First-principles data

## LiAg3Cl2Br2 [P4mm]
rSCAN results
calculated bandgap energy: 1.33 eV

## AuBiAsBr [R3m], +0.8% uniaxial strain along [1-100]
PBE+D3(BJ) results
calculated bandgap energy: 0.00 eV

## KCrAs2O7 [C2], -4.5% biaxial strain in the (001) plane
DFT (PBE) results
remark: doubtful: the cells may differ in a second way, such as a distortion that only some of them made, so their differences needn't come from the stated change
calculated bandgap energy: 1.63 eV

## Sr2Pd2In [C2/c], +0.8% uniaxial strain along [001]
DFT (PBEsol) results
calculated bandgap energy: 0.00 eV

## Cd6SSe2Te3 [Cm], -2.25% biaxial strain in the (001) plane, other dimensions held
revPBE+D3 results
calculated bandgap energy: 0.44 eV

## Cd2Sn2STe3 [Pmmm]
DFT (PBEsol) results
calculated bandgap energy: 0.00 eV

## HfSiO4 [F-43m]
DFT-LDA results
calculated bandgap energy: 4.79 eV
experimental value: HfSiO4 (amorphous): band gap = 6.0 eV

## ordered Sn0.3125Ge0.6875 [Pm], +1.6% biaxial strain in the (001) plane, other dimensions held
hybrid DFT (HSE06) results
remark: doubtful: the step to a band edge, which was taken from another method's bands, may not hold here
calculated bandgap energy: 0.00 eV

## ScInO3 [R32]
HSEsol results
calculated bandgap energy: 4.43 eV

## Ge3SiO8 [C2/m], +1% uniaxial strain along [001]
DFT (PBE) results
calculated bandgap energy: 1.87 eV

## antifluorite K2Se [Fm-3m]
HSE06@PBE results
calculated bandgap energy: 2.96 eV

## Ga7P6As [Imm2], +2% uniaxial strain along [100]
DFT (PBE) results
calculated bandgap energy: 1.21 eV

## Pt2Si3C3Sn2 [P3m1], on the lattice of Ge2Si3C3Sn2
DFT (r2SCAN) results
calculated bandgap energy: 0.00 eV

## niobium nitride [I41md]
DFT (PBEsol) results
calculated bandgap energy: 0.30 eV
experimental value: NbN (δ, cubic, Fm-3m): band gap = 0 eV (a metal, no gap)

## rutile germania [P42/mnm], at 2.5 GPa
GW (G₀W₀@LDA) results
calculated bandgap energy: 3.83 eV
experimental value: GeO2 (rutile, P42/mnm) at ambient pressure: band gap = 4.68 eV (10 K, optical absorption)

## rock-salt barium sulfide
GW (G₀W₀@LDA) results
calculated bandgap energy: 3.65 eV
experimental value: band gap = 3.81 eV (an indirect gap, at an unstated temperature)